Computed values

Q: What does SOGGA11 give for hexagonal Mo4ZnInC2 (P-6m2, No. 187)?
A: The formation energy is -0.1 eV/atom.

Q: What does DFT-r2SCAN give for tetragonal K4TlF5 (I4, No. 79)?
A: The lowest optical phonon at the zone centre (negative if imaginary) is -32.12 cm⁻¹, the long-wavelength refractive index (mean over directions) is 1.522 and the birefringence (extraordinary less ordinary index) is 0.030.

Task: estimate the DFT-PBEsol result for Zr5Cr (P4/mmm).
Answer: elastic constant C13 83.84 GPa, elastic constant C33 128.5 GPa, elastic constant C44 37.23 GPa, largest spin moment on one atom 1.139 μB, Poisson's ratio (Hill average) 0.361 and longitudinal speed of sound in a polycrystal 4.592 km/s

Q: What does PET-OMat-S (machine-learned potential) give for tetragonal TaNbNi2 (P4/mmm, No. 123) (remark: without LO-TO splitting)?
A: The highest zone-center phonon is 249 cm-1.

Task: estimate the r²SCAN0 result for Y2In2Se5S (Cm).
Answer: calculated band gap 2.1 eV

Task: estimate the DFT-r2SCAN result for Hg2Al (P63mc).
Answer: density 10.39 g/cm³, mean distance to the nearest neighbour 2.797 Å, lattice constant a 4.372 Å, lattice constant c 8.264 Å and mean distance from the Hg site to its first shell of neighbours 3.258 Å

Task: estimate the DFT-r2SCAN result for trigonal ZrTa2Rh9 (P-3m1, No. 164).
Answer: lattice constant a 5.494 Å, lattice constant c 6.729 Å, density 13.02 g/cm³, mean distance to the nearest neighbour 2.720 Å, shortest distance from Ta to its first shell of neighbours 2.725 Å and longest distance from Ta to its first shell of neighbours 2.747 Å

Q: What does DFT-PBEsol give for YCuSSe (Cmm2)?
A: The hole mass (harmonic mean over directions) is 0.742 m_e, the shear modulus (Hill average) is 25.70 GPa, the Young's modulus (Hill average) is 69.06 GPa, the Poisson's ratio (Hill average) is 0.343 and the longitudinal speed of sound in a polycrystal is 4.558 km/s.

Task: estimate the DFT-r2SCAN result for rhombohedral KRb2BiF6 (R3, No. 146).
Answer: volume 22 Å³/atom
In the lab, KRb2BiF6 (Fm-3m) shows a volume of 20.56 Å³/atom (diffraction).

Task: estimate the DFT-r2SCAN result for orthorhombic Al5PAsSb3 (Imm2, No. 44) (pressurized to 2 GPa).
Answer: longest distance from As to its first shell of neighbours 2.478 Å and change in volume -2.865 %

Q: What does DFT-r2SCAN give for Ni2CuAl3 (P-3m1)?
A: The lowest optical phonon at the zone centre (negative if imaginary) is 127.4 cm⁻¹.

Q: What does AM05 give for tetragonal Hf3ZnAl2 (P4/mmm, No. 123)?
A: The formation energy is -0.3 eV/atom.

Task: estimate the SOGGA result for orthorhombic Mo3Mn3Ir3Si2Ge (Imm2, No. 44) (remark: doubtful).
Answer: formation energy -0.4 eV/atom

Q: What does DFT-PBEsol give for monoclinic RbKS5 (Cm, No. 8)?
A: The lowest optical phonon at the zone centre (negative if imaginary) is 26.92 cm⁻¹, the mean electronic relative permittivity is 3.700 and the long-wavelength refractive index (mean over directions) is 1.923.

Task: estimate the PET-MAD-S 1.6 (machine-learned potential) result for Ag2CuAsSe4 (I-4).
Answer: elastic constant C44 18.79 GPa, Poisson's ratio (Hill average) 0.382, longitudinal speed of sound in a polycrystal 3.562 km/s, transverse speed of sound in a polycrystal 1.556 km/s and elastic Debye temperature 180.4 K

Task: estimate the DFT-PBEsol result for trigonal Hg5BeSe2Te4 (P3m1, No. 156).
Answer: formation energy -0.2 eV/atom